Computed values

With GGA-PBE, we obtain for a 2D sheet of BiI3 a computed energy band gap of 2.6 eV.
With HSE06@PBE, we obtain for fluorite-type PbF2 (+2.4% biaxial strain parallel to (001)) a computed energy band gap of 5.6 eV. In experiments on unstrained PbF2 (Fm-3m), the band gap is 5.84 eV (298 K, reflectance).
Calculations on InAl3As4 [R3m] (+0.8% biaxial strain parallel to (0001)) with GGA-PBE yield a computed energy band gap of 0.7 eV.
With r2SCAN meta-GGA, we obtain for HfTi2VO8 [Pmmm] (+2% uniaxial strain along [001]) (remark: doubtful: so small a gap may close between the k-points) a computed energy band gap of 0.1 eV.
With GGA-PBEsol, we obtain for BaCaNb2O6 [P4/mmm] ((001) plane strained biaxially by -4.5%, remaining dimensions unchanged) a computed energy band gap of 0.0 eV.
With GGA-PBEsol, we obtain for BiVN2F2 [Cmmm] (sheared by +6.75% between the [001] and [100] axes) a computed energy band gap of 0.0 eV.
With GGA-PBE, we obtain for TiNb [Pmmn] a computed energy band gap of 0.0 eV.
Calculations on Ta2Mo2SeTe7 [Pm] ((001) plane strained biaxially by +2.25%, remaining dimensions unchanged) with rVV10 yield a computed energy band gap of 0.0 eV.
Calculations on TiCo6Ge6 [P6/mmm] (-2% biaxial strain parallel to (11-20)) with DFT-LDA yield a computed energy band gap of 0.0 eV.
Calculations on InAlN2 [P3m1] (under uniaxial strain of +3% in the [0001] direction, other dimensions fixed) with GW (G0W0 from PBE) yield a computed energy band gap of 1.0 eV. When Al0.5In0.5N (alloy, wurtzite, P63mc) is measured, the optical gap is 2.56 eV (film, sputtered on sapphire, degenerate n-type 10^20-10^21 cm-3, Burstein-Moss shifted).
With GGA-PBEsol, we obtain for Nb3WNi4Si4 [Pm] (-0.8% biaxial strain parallel to (001)) a computed energy band gap of 0.0 eV.
Calculations on Mn2CoNiSb2 [R3m] (+1.6% biaxial strain parallel to (11-20)) with GGA-PBE yield a computed energy band gap of 0.0 eV.
Calculations on Bi3SbTe6 [R3m] (-2% biaxial strain in the (0001) plane) with DFT-LDA yield a computed energy band gap of 0.2 eV.
With GGA-PBEsol, we obtain for B1 NbC (-1.6% biaxial strain parallel to (001)) a computed energy band gap of 0.0 eV. In the lab, unstrained NbC (NaCl type, Fm-3m) shows a band gap of 0 eV (a metal, no gap).
Calculations on wurtzite InAs [P6_3mc] with HSE06 hybrid DFT yield a computed energy band gap of 0.2 eV. Experiment gives InAs (wurtzite, P63mc) a band gap of 0.48 eV (nanostructure, 10 K, polarized photocurrent spectroscopy).
With HSEsol, we obtain for InScO3 [R32] a computed energy band gap of 4.2 eV.